Within r2SCAN, Ta₂NiAl₃ [R3̄m] is found to have a mean density of states in a window of roughly ±0.4 eV centred on EF of 0.513 states/eV per atom.

Within r2SCAN, the neutral N vacancy (next to 6 Ta) in Ta₅Nb₃C₂N₂ [P3m1] (supercell of 48 atoms) is found to have an average outward breathing displacement of the defect's nearest neighbours of -0.007 Å and a maximum host-atom displacement of 0.013 Å.

A Hf-on-Ta substitution in Mn₂Ta₂O₇ [C2/m] (substitution level 1/6) was studied in HSE06 (remark: not the ground state), where its ΔE_sub equals 0.42 eV.

A Si-on-Ga substitution in Sc₃Rh₄Ga [R3̄m] (substitution level 1/4) was studied in r2SCAN, where its mean density of states in a window of roughly ±0.4 eV centred on EF equals 0.379 states/eV per atom.

Within HSE06, a neutral interstitial B atom in Zr₃InC [Pm3̄m] (40-atom supercell, referenced to the pure elements) (remark: doubtful: it includes the strain energy of another functional's geometry) is found to have a formation energy E_f of 0.19 eV.

BaAs₃ [C2/m] was studied in LDA, where its mean density of states in a window of roughly ±0.4 eV centred on EF equals 0.162 states/eV per atom.

TaIr [I4₁/amd] was studied in PBEsol, where its atomic volume equals 15.7 A^3/atom. Experimentally, TaIr (Pmma) has a volume of 15.47 Å³/atom (diffraction).

Within HSE06, ZrVF₆ [I4/mmm] is found to have a calculated widest gap in the density of states around EF of 3.199 eV, a calculated highest occupied to lowest unoccupied eigenvalue gap of 3.199 eV and a highest spin magnetic moment among all atomic sites of 2.697 μB.

Within N12, HfTaGe [I4/mmm] is found to have a mean density of states in a window of roughly ±0.4 eV centred on EF of 0.472 states/eV per atom.

The (100) surface of Hg2SeTe [P-4m2] (6.7 Å film) was studied in HISS+SOC, where its calculated lowest direct bandgap equals 1.400 eV.

The neutral Sn vacancy (site 1 of 2) in GeSi₃C₃Sn [P3m1] (48-atom supercell, referenced to the pure elements) was studied in PET-OMat-S (machine-learned potential), where its formation energy E_f equals 3.84 eV.

A Te-on-Be substitution in wurtzite-derived beryllium silicon nitride (substitution level 1/8) was studied in r²SCAN+D3(BJ)-ATM, where its ΔE_sub equals 11.05 eV.

Within PET-OMat-S+D3(BJ) (machine-learned potential), the neutral As vacancy (site 1 of 2) in In₃PAs₂ [P2₁] (24-atom supercell, referenced to the pure elements) is found to have a formation energy E_f of 2.19 eV.

Within PBEsol, a Sn-on-Si substitution (next to 1 Mo, 5 Si, 2 V and 2 W) in V₂WMoSi₈ [P2/m] (substitution level 1/16) is found to have a ΔE_sub of 2.01 eV.

An As-on-P substitution (next to 1 Si) in ZrSiP₂ [P1] (substitution level 1/14) was studied in optB88-vdW, where its mean density of states in a window of roughly ±0.4 eV centred on EF equals 0.091 states/eV per atom.

Al₂InGaP₃Sb [Amm2] was studied in HSE06, where its formation enthalpy equals -0.46 eV atom⁻¹.